DFT results

## ordered Zn0.125Hg0.375Cd0.5Te (space group C2)
PET-OMat-S (machine-learned potential) results
bulk elastic modulus: 34 GPa

## PtTe2, isolated sheet
DFT (PBE) results
electron affinity: 4.03 eV

## Ga6N5As (space group P3m1), neutral missing Ga atom (site 6 of 6), 36-site supercell, all Δμ = 0 relative to the elemental phases
MACE-MPA-0 (machine-learned potential) results
defect formation enthalpy ΔHf: -0.72 eV

## ordered Mg0.75Zn0.25Se (space group R-3m)
PET-MAD-S 1.6 (machine-learned potential) results
E_f: -1.23 eV atom⁻¹

## ordered Hf0.5Zr0.5Si, film, in (100) orientation,, ca. 11 Å thick, in the ordered crystal's own setting
DFT (PBE) results
density of states N(E) averaged over approximately EF ± 0.2 eV: 0.531 states/eV per atom

## ordered ZrNCl0.75Br0.25, isolated sheet
DFT (r2SCAN) results
directionally averaged hole effective mass (harmonic mean): 0.493 m₀

## ordered Si0.5Sn0.375Ge0.125 (space group Pm)
DFT (PBE) results
E_f: 0.12 eV atom⁻¹

## Mg17Tl6Al6 (space group C2), neutral missing Tl atom (next to 1 Al, 9 Mg and 2 Tl), 29-site supercell
DFT (LDA) results
average outward relaxation of the first-neighbor shell around the defect: -0.139 Å
maximum displacement of a host atom from its unrelaxed position: 1.153 Å

## Mg2AsI (space group P3m1), (11-20) surface, 6.2 Å thick film
DFT (LDA) results
remark: doubtful: it includes the strain energy of another functional's geometry
surface formation energy: 0.66 J m⁻²

## NbSiC2 (space group R3m), (11-20) surface, 4.8 Å thick film
PET-MAD-S 1.6 (machine-learned potential) results
surface formation energy: 2.08 J m⁻²

## fluorite-type ScH2 (space group Fm-3m)
PET-OMAD-S (machine-learned potential) results
E_f: -0.77 eV atom⁻¹
measured: formation enthalpy -201 kJ/mol

## CuAgAl2Se4 (space group I-4)
PET-MAD-S 1.6+D3(BJ) (machine-learned potential) results
volume per atom: 22.7 Å3/atom